Calculated properties

GGA-PBEsol predicts that rhombohedral ordered KCl0.5Br0.5 (space group R-3m) has an average volume per atom of 32.8 Å³ per atom. LDA gives monoclinic Hg2 Se3 Te1 Zn2 (space group Pm) (uniaxial strain ε = -2.4% along [100]) an average volume per atom of 26.3 Å³ per atom. GGA-PBE gives monoclinic Ge1 Ni2 Pd2 Si3 (space group Pm) (under biaxial strain of -2.4% in the (010) plane) an average volume per atom of 13.9 Å³ per atom. MACE-MPA-0 (machine-learned potential) gives trigonal S1 Si1 Sr3 (space group P3m1) an average volume per atom of 35.8 Å³ per atom. r²SCAN+D3(BJ) predicts that hexagonal Ca1 Mg14 Nb1 (space group P-6m2) (under biaxial strain of -1.6% in the (0001) plane) has an average volume per atom of 21.8 Å³ per atom. GFN1-xTB (tight binding) gives laitakarite (Bi4Se3) (space group R-3m) an average volume per atom of 27.5 Å³ per atom. Measurements on Bi4Se3 (R-3m) find a volume of 30.08 Å³/atom (diffraction). MACE-MPA-0+D3(BJ) (machine-learned potential) predicts that 57R-silicon carbide has an average volume per atom of 10.3 Å³ per atom. As measured, SiC (P3m1) has a volume of 10.34 Å³/atom (diffraction). BLYP predicts that hexagonal Ag1 Pt1 (space group P-6m2) has an average volume per atom of 17.7 Å³ per atom. GGA-PBEsol predicts that monoclinic ordered Hf0.25Ti0.75O2 (space group C2/m) (uniaxial strain ε = -1.5% along [010]) has an average volume per atom of 10.8 Å³ per atom. PET-OMat-S (machine-learned potential) gives anatase-type tin dioxide (uniaxial strain ε = -1% along [110]) an average volume per atom of 14.2 Å³ per atom. Experimentally, unstrained SnO2 (P42/mnm) has a volume of 11.92 Å³/atom (diffraction). r²SCAN gives orthorhombic Nb1 O4 Ti1 (space group Cmmm) an average volume per atom of 11.1 Å³ per atom. GGA-PBE predicts that orthorhombic Si6 Ta2 Zr1 (space group C222) (under biaxial strain of -1.6% in the (010) plane) has an average volume per atom of 14.9 Å³ per atom. MACE-MPA-0 (machine-learned potential) gives tetragonal Li4 Nb1 O4 (space group I4/m) an average volume per atom of 11.0 Å³ per atom. Stillinger-Weber (force field) predicts that monoclinic Cd1 S3 Se3 Zn5 (space group Cm) has an average volume per atom of 22.2 Å³ per atom. vdW-DF2 gives rhombohedral La2 N1 P1 (space group R-3m) (under biaxial strain of -1.5% in the (0001) plane) an average volume per atom of 24.0 Å³ per atom. MEAM (force field) gives monoclinic Co6 Pd1 (space group C2/m) (under biaxial strain of -2% in the (100) plane) an average volume per atom of 11.5 Å³ per atom.